SiN2 [Pa-3], +1.2% biaxial strain in the (001) plane | DFT-HSE06 | calculated direct band gap 7.194 eV
Ba2Sr2As2O [I4/mmm] | r2SCAN0 | calculated direct band gap 2.121 eV
Al3As2Bi [Imm2] | DFT-HSE06 | calculated direct band gap 1.304 eV
tetragonal Ge₃Si [P4̄m2] | DFT-HSE06 | calculated direct band gap 1.249 eV
tetragonal Ag₂InBSe₄ [I4̄] | DFT (LDA) | calculated direct band gap 0.512 eV
monoclinic YGaAl₂N₄ [Cm] | vdW-DF-C09 | calculated direct band gap 2.675 eV
cubic Rb₂AgAsF₆ [Fm3̄m], in the unit cell of Rb₂NaAsF₆ | N12 | calculated direct band gap 3.512 eV
trigonal CaZn₅O₆ [P31m] | DD-RSH-CAM | calculated direct band gap 4.505 eV
scheelite-type yttrium vanadate | DFT-HSE06 | calculated direct band gap 4.533 eV; vs lab value: YVO4 (I41/amd): band gap 3.5 eV (host of activated phosphor)
BaCa3S4 [Cmmm] | PBEsol+D3(BJ) | calculated direct band gap 2.095 eV
LaScO3 [R3c] | DD-r2SCANH | calculated direct band gap 6.709 eV; vs lab value: LaScO3 (Pnma): band gap 6.0 eV (onset of optical conductivity)
tetragonal LiZn₂ScO₄ [I4̄2m], in the unit cell of LiZn₂AlO₄ | DD-RSH-CAM | calculated direct band gap 6.588 eV
orthorhombic AgTlSe [Pnma] | DFT (LDA) | calculated direct band gap 0.575 eV
SiSnGe2O8 [Imm2] | DFT-HSE06 | calculated direct band gap 3.865 eV
monoclinic Ag₆AsPS₈ [Pm], ε_[100] = -0.8%, uniaxial | DD-PBE0 | calculated direct band gap 1.778 eV
monoclinic Cs₃RbAu₂As₂ [Pm], in the unit cell of Cs₃RbAu₂Sb₂ | revM11 | calculated direct band gap 4.726 eV
tetragonal BeZnGe₂N₄ [I4̄] | HISS+SOC | calculated direct band gap 4.710 eV
rhombohedral CsClF₆ [R3̄m], ε_[112̄0] = -1%, uniaxial | DFT-HSE06 | calculated direct band gap 4.722 eV
rhombohedral Na₂BaSnBr₆ [R3] | revM11 | calculated direct band gap 8.630 eV
trigonal AlSnO₃ [P3̄1m] | SCAN | calculated direct band gap 2.510 eV
rhombohedral MgZn₃S₂Se₂ [R3m], ε_[0001] = +0.5%, uniaxial | evGW0@r2SCAN | calculated direct band gap 3.068 eV
orthorhombic SnGe₈Si₃ [Pmm2] | HSEsol | calculated direct band gap 0.598 eV | mh* (harmonic average over directions) 0.124 m₀
trigonal Ga₄B₂As₅Sb [P3m1] | DFT-HSE06 | calculated direct band gap 0.369 eV
tetragonal LiCuSc₂Se₄ [I4̄2m], shear strain of +5.4% between the [100] and [001] directions | r2SCAN+D3(BJ)-ATM | calculated direct band gap 1.766 eV